First-principles data

antiperovskite Co₃CuN by DFT-LDA -> D(E) averaged from about 0.2 eV below to about 0.2 eV above E_F 1.456 states/eV per atom, degree of spin polarisation around E_F -57.00 %, maximum atom-resolved spin moment 1.203 Bohr magnetons
hafnium titanium germanide HfTiGe₄ (space group Amm2), (001) biaxial strain, ε = +2.4% by AM05 -> D(E) averaged from about 0.2 eV below to about 0.2 eV above E_F 0.364 states/eV per atom, strain energy per atom 14.50 meV per atom, mean biaxial stress (tension positive) 5.317 GPa
Sr2Ru2NiIrAs4 (space group C222), -3.6% biaxial strain in the (010) plane, other dimensions held by r2SCAN meta-GGA -> D(E) averaged from about 0.2 eV below to about 0.2 eV above E_F 0.436 states/eV per atom, strain energy per atom 41.33 meV per atom, mean biaxial stress (tension positive) -10.33 GPa
yttrium gallium germanide YGa₂Ge₂ (space group P3̄m1) by vdW-DF2 -> D(E) averaged from about 0.2 eV below to about 0.2 eV above E_F 0.327 states/eV per atom
intermetallic TiLi₂ (space group P6/mmm), lattice parameters set to TiAg₂ values by DFT-LDA -> D(E) averaged from about 0.2 eV below to about 0.2 eV above E_F 0.943 states/eV per atom, average electron speed at the Fermi level 2.876 10⁵ m/s
intermetallic Ta₂Al (space group Fmmm), lattice parameters set to Mo₂Al values by r2SCAN meta-GGA -> D(E) averaged from about 0.2 eV below to about 0.2 eV above E_F 0.711 states/eV per atom, average electron speed at the Fermi level 4.786 10⁵ m/s, direction-averaged Drude plasma frequency 5.937 eV, product of resistivity and electron mean free path, averaged over directions 8.344 10⁻¹⁶ Ω m²
intermetallic Sc₂ZnAl (space group Pmma) by HSE06 hybrid DFT -> D(E) averaged from about 0.2 eV below to about 0.2 eV above E_F 0.470 states/eV per atom
intermetallic Hf₂TiAl (space group Fm3̄m) by MN12-SX -> D(E) averaged from about 0.2 eV below to about 0.2 eV above E_F 0.477 states/eV per atom, degree of spin polarisation around E_F -66.11 %, maximum atom-resolved spin moment 1.574 Bohr magnetons
intermetallic PtAu (space group R3̄m) by MS2 -> D(E) averaged from about 0.2 eV below to about 0.2 eV above E_F 0.598 states/eV per atom, average electron speed at the Fermi level 6.428 10⁵ m/s
intermetallic Ba₃CaMg₂ (space group P4/mmm) by r2SCAN meta-GGA -> D(E) averaged from about 0.2 eV below to about 0.2 eV above E_F 1.063 states/eV per atom, direction-averaged Drude plasma frequency 2.789 eV, bare in-plane plasma frequency ω_p,ab 2.991 eV, product of resistivity and electron mean free path, averaged over directions 25.09 10⁻¹⁶ Ω m², in-plane ρλ product 21.69 10⁻¹⁶ Ω m², ρλ along the c-axis 36.52 10⁻¹⁶ Ω m²
intermetallic YZnGa (space group P6₃mc), at a pressure of 4 GPa by HISS -> D(E) averaged from about 0.2 eV below to about 0.2 eV above E_F 0.098 states/eV per atom
AlB2-type tantalum diboride by rMS-RPBEl -> D(E) averaged from about 0.2 eV below to about 0.2 eV above E_F 0.340 states/eV per atom, average electron speed at the Fermi level 8.845 10⁵ m/s
Ti2Se3 (space group R-3c) by DFT (PBEsol) -> D(E) averaged from about 0.2 eV below to about 0.2 eV above E_F 0.807 states/eV per atom, polycrystalline shear modulus in the Voigt-Reuss-Hill approximation 50.12 GPa, polycrystalline Young's modulus (Hill) 126.6 GPa, second-order elastic constant C11 136.3 GPa, second-order elastic constant C12 49.30 GPa, second-order elastic constant C13 70.33 GPa
intermetallic Sn₂CuIn (space group P4/mmm), lattice parameters set to Ag₂CuIn values by HSE06 hybrid DFT -> D(E) averaged from about 0.2 eV below to about 0.2 eV above E_F 0.349 states/eV per atom
Ta₃V₂CN₄ (space group P6̄m2) by DFT-LDA -> D(E) averaged from about 0.2 eV below to about 0.2 eV above E_F 0.416 states/eV per atom
BaIr (space group P63/mmc) by HISS -> D(E) averaged from about 0.2 eV below to about 0.2 eV above E_F 0.357 states/eV per atom, average electron speed at the Fermi level 7.936 10⁵ m/s
gold silicide Au₃Si (space group Cmmm) by BEEF-vdW (remark: doubtful: it relaxed to a cell whose proportions differ from the given one's by over 8%) -> D(E) averaged from about 0.2 eV below to about 0.2 eV above E_F 0.429 states/eV per atom, average electron speed at the Fermi level 7.734 10⁵ m/s
AgAl (space group Pnma) by r2SCAN-L -> D(E) averaged from about 0.2 eV below to about 0.2 eV above E_F 0.264 states/eV per atom
yttrium hafnium oxide Y₃HfO (space group Pm3̄m) by r2SCAN meta-GGA -> D(E) averaged from about 0.2 eV below to about 0.2 eV above E_F 1.153 states/eV per atom, direction-averaged Drude plasma frequency 3.168 eV, product of resistivity and electron mean free path, averaged over directions 15.09 10⁻¹⁶ Ω m²
intermetallic BaZnCu (space group P6̄m2), lattice parameters set to BaAuCu values by DFT (PBEsol) -> D(E) averaged from about 0.2 eV below to about 0.2 eV above E_F 0.654 states/eV per atom, average electron speed at the Fermi level 5.441 10⁵ m/s, direction-averaged Drude plasma frequency 5.013 eV, bare in-plane plasma frequency ω_p,ab 5.353 eV, product of resistivity and electron mean free path, averaged over directions 12.79 10⁻¹⁶ Ω m², in-plane ρλ product 11.78 10⁻¹⁶ Ω m²
MgIn2P2 (space group P63/mmc) by DFT (PBEsol) -> D(E) averaged from about 0.2 eV below to about 0.2 eV above E_F 0.061 states/eV per atom, polycrystalline shear modulus in the Voigt-Reuss-Hill approximation 32.91 GPa, polycrystalline Young's modulus (Hill) 83.82 GPa, second-order elastic constant C11 111.2 GPa, second-order elastic constant C12 37.44 GPa, second-order elastic constant C13 32.81 GPa
CuAl2-type Ta₂Ni by DFT-LDA -> D(E) averaged from about 0.2 eV below to about 0.2 eV above E_F 1.028 states/eV per atom
magnesium indium nitride Mg₆In₂N (space group Fm3̄m) by r2SCAN meta-GGA (remark: doubtful) -> D(E) averaged from about 0.2 eV below to about 0.2 eV above E_F 0.359 states/eV per atom
intermetallic NbNi₂ (space group Cmcm), (001) biaxial strain, ε = +0.8% by DFT (PBEsol) -> D(E) averaged from about 0.2 eV below to about 0.2 eV above E_F 0.829 states/eV per atom, mean biaxial stress (tension positive) 2.498 GPa
intermetallic MgIr₂ (space group Fd3̄m) by r2SCAN meta-GGA -> D(E) averaged from about 0.2 eV below to about 0.2 eV above E_F 0.845 states/eV per atom, direction-averaged Drude plasma frequency 3.960 eV, product of resistivity and electron mean free path, averaged over directions 11.29 10⁻¹⁶ Ω m²
gallium(II) selenide (GaSe) (space group P6₃/mmc), starting prototype: NiAs by r2SCAN+rVV10 -> D(E) averaged from about 0.2 eV below to about 0.2 eV above E_F 0.275 states/eV per atom, average electron speed at the Fermi level 8.458 10⁵ m/s
PdIn (space group P6/mmm) by HSEsol -> D(E) averaged from about 0.2 eV below to about 0.2 eV above E_F 0.348 states/eV per atom
Cu3Au-type Pt₃Sn, (001) biaxial strain, ε = -2% by HSE06 hybrid DFT -> D(E) averaged from about 0.2 eV below to about 0.2 eV above E_F 0.184 states/eV per atom, average electron speed at the Fermi level 4.443 10⁵ m/s, strain energy per atom 12.01 meV per atom, mean biaxial stress (tension positive) -5.612 GPa
intermetallic YPd (space group Cmcm) by WC -> D(E) averaged from about 0.2 eV below to about 0.2 eV above E_F 0.676 states/eV per atom, average electron speed at the Fermi level 4.594 10⁵ m/s
intermetallic TiTaNbAl (space group F4̄3m) by r2SCAN meta-GGA -> D(E) averaged from about 0.2 eV below to about 0.2 eV above E_F 0.800 states/eV per atom, average electron speed at the Fermi level 3.294 10⁵ m/s, polycrystalline shear modulus in the Voigt-Reuss-Hill approximation 52.11 GPa, polycrystalline Young's modulus (Hill) 141.0 GPa, second-order elastic constant C11 206.4 GPa, second-order elastic constant C12 136.8 GPa
hcp indium by DFT-LDA -> D(E) averaged from about 0.2 eV below to about 0.2 eV above E_F 0.472 states/eV per atom, average electron speed at the Fermi level 13.11 10⁵ m/s, direction-averaged Drude plasma frequency 9.886 eV, bare in-plane plasma frequency ω_p,ab 9.519 eV, c-axis Drude plasma frequency 10.58 eV, product of resistivity and electron mean free path, averaged over directions 7.497 10⁻¹⁶ Ω m² [experimental value: In (I4/mmm): plasma energy = 10.9 eV (unrestricted Drude plus two-Lorentz fit)]
B8 beryllium telluride by DFT (PBEsol) -> D(E) averaged from about 0.2 eV below to about 0.2 eV above E_F 0.166 states/eV per atom, average electron speed at the Fermi level 5.661 10⁵ m/s, total energy per atom referenced to the zinc-blende (B3) structure 421.2 meV per atom